Calculated properties

CuAu-ordered Ga0.5Al0.5As in P-4m2, tetragonal was studied in DFT (PBE) (remark: doubtful), where its electron effective mass m* equals 0.08 m0. Fe2SbTe in P-6m2 was studied in r2SCAN meta-GGA, where its DOS within ~0.4 eV of E_F equals 0.868 states/eV per atom, its DOS spin polarization near E_F equals -38.71 % and its highest spin moment of any atom equals 1.949 μ_B. Pr2TaSbTe2 in P-4m2 (1 + 1 superlattice) was studied in PET-OMat-S (machine-learned potential) (remark: doubtful: it relaxed to a cell whose proportions differ from the given one's by over 8%), where its cell volume per atom equals 29.7 Å³/atom. A free-standing 2D crystal of PtNiSe2 (2L, parallel, top-layer Se over bottom-layer Ni) was studied in PBE+D3(BJ), where its DOS within ~0.2 eV of E_F equals 0.628 states/eV per atom and its interlayer binding energy of the bilayer equals 0.629 J/m^2. L10 NiFe in P4/mmm, tetragonal was studied in DFT (PBE), where its lattice parameter along the a axis equals 2.510 Å, its cell parameter along the c axis equals 3.582 Å, its theoretical density equals 8.426 g/cm³, its mean NN distance equals 2.510 Å and its mean separation ⟨d⟩ between nickel and its 12 closest neighbors equals 2.518 Å. Measurements on it find a = 2.533, c = 3.582 Å (diffraction). Measurements on NiFe (tetrataenite, P4/mmm) find a density of 8.28 g/cm³. Within r2SCAN meta-GGA, ordered CdSnS0.5SeTe0.5 in Pmm2, orthorhombic (periodic 4/4 multilayer) is found to have a theoretical density of 6.299 g/cm³, a mean NN distance of 2.879 Å, a lattice parameter along the a axis of 4.145 Å, a b-axis lattice constant of 5.970 Å, a cell parameter along the c axis of 16.62 Å and a mean separation ⟨d⟩ between tin and its 6 closest neighbors of 2.999 Å. Within HSEsol, a free-standing 2D crystal of SnSSe (2L, θ = 180°, Se atop Se) (remark: doubtful) is found to have an E_vac − E_VBM of 6.91 eV. Within rev-vdW-DF2, TiMo2RuCN in Imm2 (1 + 1 superlattice) is found to have a DOS within ~0.4 eV of E_F of 0.552 states/eV per atom. HfZrVN3 in P3m1 was studied in DFT (PBE) (remark: doubtful), where its cell volume per atom equals 10.9 Å³/atom. A free-standing 2D crystal of MoSe2 (2L, parallel, top-layer Se over bottom-layer Mo) was studied in vdW-DF (remark: doubtful), where its E_vac − E_VBM equals 5.28 eV. Within DFT (PBEsol), hexagonal Na3P is found to have a theoretical density of 1.807 g/cm³, a mean NN distance of 2.865 Å, a lattice parameter along the a axis of 4.920 Å, a cell parameter along the c axis of 8.763 Å and a mean separation ⟨d⟩ between phosphorus and its 11 closest neighbors of 3.050 Å. When it is measured, the density is 1.74 g/cm³ (Na3As type, 298 K) and a = 4.98, c = 8.8 Å (Na3As type). Within DFT (PBEsol), NiRuGeSi in P1, triclinic (periodic 2/2 multilayer) is found to have a theoretical E_g of 0.00 eV.